Computed values

| formula | space group | case | observed | method | remark | result |
|---|---|---|---|---|---|---|
| PbO2 | Pnnm | at 1.5 GPa | PbO2 (P42/mnm) at ambient pressure: volume 13.87 Å³/atom (diffraction) | DFT-PBEsol | - | average volume per atom 14 Å3/atom |
| beta-Sn | I41/amd | -1.5% uniaxial strain along [110] | unstrained Sn (I41/amd): volume 27.05 Å³/atom (diffraction) | GFN1-xTB (tight binding) | - | average volume per atom 22 Å3/atom |
| Mo4WRu3 | I4/mmm | - | - | SevenNet-l3i5 (machine-learned potential) | - | heat of formation 0.1 eV per atom |
| Ta2CrMn2Re | C2/m | - | - | PET-OMat-S (machine-learned potential) | - | lowest q = 0 optical phonon frequency ν_opt (minus sign if imaginary) 94.33 1/cm |
| In4GaAlP6 | P3m1 | - | - | DFT-r2SCAN | - | lowest q = 0 optical phonon frequency ν_opt (minus sign if imaginary) 38.08 1/cm; average κ_L at room temperature 31.93 W/mK; basal-plane (⊥ c) lattice thermal conductivity at room temperature 35.64 W/mK; isotopically pure lattice thermal conductivity κ_pure at room temperature, averaged over x, y and z 32.20 W/mK |
| Pt8NiPd | P4/m | +1.6% biaxial strain in the (001) plane, other dimensions held | - | DFT-r2SCAN | doubtful: the run may have ended in a false, metastable or unconverged electronic or spin state | near-Fermi-level density of states (DOS, window half-width ≈ 0.2 eV) 1.385 states/eV per atom; spin polarization near the Fermi level -24.69 %; maximum site-projected spin moment 1.103 μB; E_strained − E_unstrained 12.00 meV per atom |
| MgIn2SnAs4 | I-42m | under biaxial strain of +0.5% in the (001) plane | - | DFT (LDA) | doubtful: the gap is so narrow that the bands may be crossed or inverted | calculated band gap 0.1 eV |
| Ta2Co | I4/mcm | (001) in-plane biaxial strain of -3%, no out-of-plane cell relaxation | unstrained Ta2Co (C16, I4/mcm): band gap 0 eV (a metal, no gap) | r2SCAN+SOC | - | calculated band gap 0.0 eV |